Simulation summary

## ordered Mg0.5Zn0.5O (No. 59), (010)-plane biaxial strain: +2%
DFT (PBEsol) results
calculated Eg^dir: 2.721 eV
observed: Mg0.5Zn0.5O (alloy, P63mc): band gap = 4.5 eV (film)

## CCrNTi (No. 47), strained +3% in shear between [010] and [001]
DFT (r2SCAN) results
net magnetization: 0.00 μB/atom

## MgPb2S2Se (No. 44), -4.5% (001) biaxial strain, out-of-plane dimension fixed
DFT (PBEsol) results
avg. NN distance rNN: 2.689 Å
shortest bond length from Mg to its first coordination sphere: 2.539 Å
longest Mg–neighbour distance in the first coordination sphere: 2.807 Å

## CuPt-ordered In0.5Ga0.5Sb, -2% uniaxial strain parallel to [11-20]
DFT (PBEsol) results
volume: 31.3 Å3/atom

## AuCuSn2 (P3m1), -2% uniaxial strain along [0001]
DFT-LDA results
volume: 19.7 Å3/atom

## In2GaAs2Sb (P3m1)
DFT (PBEsol) results
ΔHf: -0.13 eV atom⁻¹

## BN (No. 187), +3% (0001) biaxial strain, out-of-plane dimension fixed
GLLB-SC results
remark: doubtful: the k-points may have missed a band edge, or a crossing of bands
electron effective mass m*: 0.90 m0

## NV (No. 186)
DFT (PBE) results
volume: 10.7 Å3/atom
observed: NV (Fm-3m): volume = 8.79 Å³/atom (diffraction)

## AlBGaP3 (No. 20)
HSE06@PBE results
calculated Eg^dir: 2.109 eV

## Mo3Al5 (P4/mmm)
LAK results
volume: 15.4 Å3/atom

## Ti2PtCu (P4/mmm)
r²SCAN+SOC results
remark: doubtful: it includes the strain energy of another functional's geometry
ΔHf: -0.48 eV atom⁻¹

## CuAu-ordered GaSb0.5As0.5 (No. 115), (100)-plane biaxial strain: +0.75%
DFT (r2SCAN) results
remark: without LO-TO splitting
top zone-centre optical mode: 242 1/cm